According to r2SCAN, Ca$_{2}$Ni$_{2}$Si (C2/c) has a plasma frequency of 3.38 eV, a rms Fermi velocity of 3.95 ×10⁵ m/s, a resistivity times mean free path of 18.6 ×10⁻¹⁶ Ω m², a lowest plasma frequency of 1.67 eV, a highest plasma frequency of 5.35 eV and a resistivity times mean free path along best axis of 7.98 ×10⁻¹⁶ Ω m².
At the r2SCAN level, Al$_{2}$Ba$_{5}$Ge$_{7}$ (C2/m) shows a plasma frequency of 1.46 eV, a rms Fermi velocity of 2.71 ×10⁵ m/s, a resistivity times mean free path of 67.8 ×10⁻¹⁶ Ω m², a lowest plasma frequency of 1.29 eV, a highest plasma frequency of 1.75 eV and a resistivity times mean free path along best axis of 52.7 ×10⁻¹⁶ Ω m².
At the r2SCAN level, Sc6Pd5Si (Cmmm) shows a plasma frequency of 4.02 eV, a rms Fermi velocity of 4.33 ×10⁵ m/s, a resistivity times mean free path of 14.3 ×10⁻¹⁶ Ω m², a lowest plasma frequency of 3.77 eV, a highest plasma frequency of 4.23 eV and a resistivity times mean free path along best axis of 12.6 ×10⁻¹⁶ Ω m².
At the r2SCAN level, IrNi$_{3}$P$_{4}$Y$_{2}$ (P$\bar{4}$m2) shows a plasma frequency of 3.51 eV, a rms Fermi velocity of 4.29 ×10⁵ m/s, a resistivity times mean free path of 20.1 ×10⁻¹⁶ Ω m², a lowest plasma frequency of 2.99 eV, a highest plasma frequency of 3.73 eV and a resistivity times mean free path along best axis of 17.0 ×10⁻¹⁶ Ω m².
According to r2SCAN, HfIrNiRh (Pmmm) has a plasma frequency of 5.03 eV, a rms Fermi velocity of 4.30 ×10⁵ m/s, a resistivity times mean free path of 9.13 ×10⁻¹⁶ Ω m², a lowest plasma frequency of 4.46 eV, a highest plasma frequency of 5.46 eV and a resistivity times mean free path along best axis of 7.26 ×10⁻¹⁶ Ω m².
At the r2SCAN level, Sr2MnPd3As4 (P-4m2) shows a plasma frequency of 2.95 eV, a rms Fermi velocity of 4.70 ×10⁵ m/s, a resistivity times mean free path of 29.3 ×10⁻¹⁶ Ω m², a lowest plasma frequency of 1.00 eV, a highest plasma frequency of 3.54 eV and a resistivity times mean free path along best axis of 20.8 ×10⁻¹⁶ Ω m².
According to r2SCAN, C$_{2}$Mg$_{3}$Y$_{9}$ (P$\bar{3}$m1) has a plasma frequency of 1.67 eV, a rms Fermi velocity of 1.73 ×10⁵ m/s, a resistivity times mean free path of 36.1 ×10⁻¹⁶ Ω m², a lowest plasma frequency of 1.54 eV, a highest plasma frequency of 1.73 eV and a resistivity times mean free path along best axis of 34.0 ×10⁻¹⁶ Ω m².
According to r2SCAN, SrCu3Se3 (R-3) has a plasma frequency of 2.15 eV, a rms Fermi velocity of 2.60 ×10⁵ m/s, a resistivity times mean free path of 30.3 ×10⁻¹⁶ Ω m², a lowest plasma frequency of 1.49 eV, a highest plasma frequency of 2.41 eV and a resistivity times mean free path along best axis of 24.0 ×10⁻¹⁶ Ω m².
At the r2SCAN level, ScZrCoIr (F-43m) shows a plasma frequency of 3.57 eV, a rms Fermi velocity of 5.05 ×10⁵ m/s, a resistivity times mean free path of 19.9 ×10⁻¹⁶ Ω m² and a spin polarisation of current of 84 %.
According to r2SCAN, Au$_{2}$InPd (F$\bar{4}$3m) has a plasma frequency of 8.37 eV, a rms Fermi velocity of 12.2 ×10⁵ m/s and a resistivity times mean free path of 8.59 ×10⁻¹⁶ Ω m².
According to r2SCAN+rVV10, GeLa$_{4}$SbTe$_{2}$ (P2/m) has a plasma frequency of 3.05 eV, a rms Fermi velocity of 6.34 ×10⁵ m/s, a resistivity times mean free path of 33.6 ×10⁻¹⁶ Ω m², a lowest plasma frequency of 2.98 eV, a highest plasma frequency of 3.10 eV and a resistivity times mean free path along best axis of 32.7 ×10⁻¹⁶ Ω m².
According to r2SCAN, CoIr$_{2}$Ti$_{3}$ (Cmmm) has a plasma frequency of 3.05 eV, a rms Fermi velocity of 3.46 ×10⁵ m/s, a resistivity times mean free path of 19.9 ×10⁻¹⁶ Ω m², a lowest plasma frequency of 2.74 eV, a highest plasma frequency of 3.59 eV and a resistivity times mean free path along best axis of 14.9 ×10⁻¹⁶ Ω m².
According to r2SCAN+rVV10, AsBaPt (P$\bar{6}$m2) has a plasma frequency of 4.46 eV, a rms Fermi velocity of 5.99 ×10⁵ m/s, a resistivity times mean free path of 16.9 ×10⁻¹⁶ Ω m², a lowest plasma frequency of 1.39 eV, a highest plasma frequency of 5.38 eV and a resistivity times mean free path along best axis of 12.1 ×10⁻¹⁶ Ω m².
According to r2SCAN, SrYCu2 (P4/mmm) has a plasma frequency of 4.64 eV, a rms Fermi velocity of 4.61 ×10⁵ m/s, a resistivity times mean free path of 11.1 ×10⁻¹⁶ Ω m², a lowest plasma frequency of 4.02 eV, a highest plasma frequency of 4.93 eV and a resistivity times mean free path along best axis of 9.98 ×10⁻¹⁶ Ω m².
According to r2SCAN, V11CrB8 (P2/m) has a plasma frequency of 3.48 eV, a rms Fermi velocity of 4.35 ×10⁵ m/s, a resistivity times mean free path of 18.3 ×10⁻¹⁶ Ω m², a lowest plasma frequency of 2.90 eV, a highest plasma frequency of 4.10 eV and a resistivity times mean free path along best axis of 13.3 ×10⁻¹⁶ Ω m².
At the r2SCAN level, Ti11Co4Pd9 (Cmmm) shows a plasma frequency of 2.26 eV, a rms Fermi velocity of 1.97 ×10⁵ m/s, a resistivity times mean free path of 21.1 ×10⁻¹⁶ Ω m², a lowest plasma frequency of 2.05 eV, a highest plasma frequency of 2.50 eV and a resistivity times mean free path along best axis of 18.1 ×10⁻¹⁶ Ω m².
At the r2SCAN level, Y5CoAg2 (Pbam) shows a plasma frequency of 2.03 eV, a rms Fermi velocity of 2.24 ×10⁵ m/s, a resistivity times mean free path of 29.2 ×10⁻¹⁶ Ω m², a lowest plasma frequency of 1.41 eV, a highest plasma frequency of 2.83 eV and a resistivity times mean free path along best axis of 16.1 ×10⁻¹⁶ Ω m².
In the lab, In (I4/mmm) shows a plasma energy of 10.9 eV (unrestricted Drude plus two-Lorentz fit). At the r2SCAN level, In (Fddd) shows a plasma frequency of 10.22 eV, a rms Fermi velocity of 16.1 ×10⁵ m/s, a resistivity times mean free path of 7.82 ×10⁻¹⁶ Ω m², a lowest plasma frequency of 9.74 eV, a highest plasma frequency of 10.67 eV and a resistivity times mean free path along best axis of 7.27 ×10⁻¹⁶ Ω m².
At the r2SCAN level, MnSiY$_{2}$ (Amm2) shows a plasma frequency of 2.27 eV, a rms Fermi velocity of 2.46 ×10⁵ m/s, a resistivity times mean free path of 26.4 ×10⁻¹⁶ Ω m², a lowest plasma frequency of 1.46 eV, a highest plasma frequency of 2.58 eV and a resistivity times mean free path along best axis of 20.1 ×10⁻¹⁶ Ω m².
At the r2SCAN level, AlCSnY$_{2}$ (P4/mmm) shows a plasma frequency of 4.16 eV, a rms Fermi velocity of 5.35 ×10⁵ m/s, a resistivity times mean free path of 16.4 ×10⁻¹⁶ Ω m², a lowest plasma frequency of 3.79 eV, a highest plasma frequency of 4.82 eV and a resistivity times mean free path along best axis of 11.2 ×10⁻¹⁶ Ω m².
At the r2SCAN level, IrMgO$_{4}$ (P2$_{1}$/c) shows a plasma frequency of 0.82 eV, a rms Fermi velocity of 1.83 ×10⁵ m/s, a resistivity times mean free path of 156 ×10⁻¹⁶ Ω m², a lowest plasma frequency of 0.25 eV, a highest plasma frequency of 1.10 eV and a resistivity times mean free path along best axis of 90.1 ×10⁻¹⁶ Ω m².
At the r2SCAN level, As$_{2}$Ga$_{2}$Ti$_{5}$ (Cmce) shows a plasma frequency of 2.04 eV, a rms Fermi velocity of 2.11 ×10⁵ m/s, a resistivity times mean free path of 26.5 ×10⁻¹⁶ Ω m², a lowest plasma frequency of 1.68 eV, a highest plasma frequency of 2.44 eV and a resistivity times mean free path along best axis of 19.3 ×10⁻¹⁶ Ω m².
At the r2SCAN level, B$_{5}$Rh$_{3}$W$_{2}$ (Imm2) shows a plasma frequency of 3.97 eV, a rms Fermi velocity of 4.29 ×10⁵ m/s, a resistivity times mean free path of 14.3 ×10⁻¹⁶ Ω m², a lowest plasma frequency of 3.57 eV, a highest plasma frequency of 4.30 eV and a resistivity times mean free path along best axis of 11.2 ×10⁻¹⁶ Ω m².
At the r2SCAN level, InMn$_{4}$Pd$_{5}$ (Pmmm) shows a plasma frequency of 2.48 eV, a rms Fermi velocity of 4.01 ×10⁵ m/s, a resistivity times mean free path of 39.0 ×10⁻¹⁶ Ω m², a lowest plasma frequency of 1.87 eV, a highest plasma frequency of 3.31 eV and a resistivity times mean free path along best axis of 27.5 ×10⁻¹⁶ Ω m².